First-principles data

## rhombohedral potassium gadolinium sulfide (KGdS2) (R-3m, #166)
PBEsol+U results
theoretical largest spacing between adjacent energy levels near the Fermi level: 1.862 eV
theoretical energy gap between occupied and unoccupied states: 1.862 eV
lab value: KGdS2 (R-3m): band gap = 3.76 eV (doped, band edge in photoluminescence excitation)

## KCuH2 (I-42d)
M11 results
theoretical largest spacing between adjacent energy levels near the Fermi level: 8.476 eV
theoretical energy gap between occupied and unoccupied states: 8.476 eV